C14H4S12 (P21): calculated and measured properties

Volume: experiment: 16.21 Å³/atom (210 K, diffraction) | calculated: rVV10 15.74 Å³/atom; HSE06+D3 16.75 Å³/atom; r²SCAN+D4 15.99 Å³/atom; r²SCAN+D3(BJ) 15.82 Å³/atom; PET-MAD-S 1.6+D3(BJ) (machine-learned potential) 15.66 Å³/atom